Calculated properties

[r2SCAN] Lu2Ni2Sn [P4/mbm]: mean atomic volume = 18.5 Å3/atom
[HSE06 with spin-orbit coupling] K2PdTe2 [#71]: offset of the lowest direct bandgap above the fundamental bandgap (HSE06 hybrid functional with spin–orbit interaction) = 1.12 eV, SOC-induced band gap narrowing (HSE06) = 0.12 eV
[r2SCAN] CaZnSn [P-6m2]: magnetic moment = 0.00 μ_B/atom
[r2SCAN] BeSiP2 [#115]: ΔH_f = -0.44 eV per atom
[r2SCAN] ScZr2CS2 [#166]: bulk modulus B_0 = 146 GPa
[HSE06] CsMgH3 [R-3m]: calculated E_g (direct) = 4.27 eV
[r2SCAN+rVV10] NaNbV2O8 [P21]: mean atomic volume = 12.7 Å3/atom
[PBE] ScO2 (scandium dioxide) [#136]: magnetic moment = 0.33 μ_B/atom
[rev-vdW-DF2] chalcopyrite zinc germanium arsenide: mean atomic volume = 23.0 Å3/atom [measured: volume = 22.40 Å³/atom (diffraction)]
[PBE] half-Heusler YAuSn: ρ = 8.78 g/cm3, atomization energy per atom = 4.35 eV per atom, electronic density of states at the Fermi level N(E_F) = 0.04 per eV per atom
[r2SCAN+rVV10] CsReBr2Cl2 [#15]: ρ = 4.99 g/cm3, formation energy with respect to competing phases = 283 meV per atom
[DD-r2SCANH] α-eucryptite (LiAlSiO4) [#146]: calculated bandgap energy = 9.55 eV
[PBE] Zr3Hg [#223]: ρ = 8.98 g/cm3, formation energy with respect to competing phases = -68 meV per atom, atomization energy per atom = 4.88 eV per atom, electronic density of states at the Fermi level N(E_F) = 0.78 per eV per atom
[r2SCAN] ScBeP [#109]: magnetic moment = 0.00 μ_B/atom
[r2SCAN] PbOs2O6 [#62]: mean atomic volume = 12.7 Å3/atom
[r2SCAN] K2CdSn [#63]: ρ = 3.39 g/cm3, atomization energy per atom = 1.80 eV per atom
[r2SCANh] LaYS3 (lanthanum yttrium sulfide) [#62]: ΔH_f = -2.52 eV per atom
[r2SCAN] K2Mg4Cd13 [#160]: ΔH_f = -0.09 eV per atom
[r2SCAN] Sr5Pb3 [I4/mcm]: mean atomic volume = 39.1 Å3/atom
[r2SCANh] Rb2CrSnCl6 [#87]: band gap calculated with the r2SCANh hybrid functional = 1.89 eV, offset of the lowest direct bandgap above the fundamental bandgap with the r2SCANh hybrid functional = 0.03 eV
[r2SCAN] NaLuRh4B4 [#22]: calculated bandgap energy = 0.00 eV
[r2SCAN+rVV10] MoO2F [#123]: mean atomic volume = 14.3 Å3/atom
[r2SCAN] MgNi2O4 [#141]: ΔH_f = -1.61 eV per atom
[r2SCAN+U] K2CuFeF6 [#225]: μ_0M = 0.00 T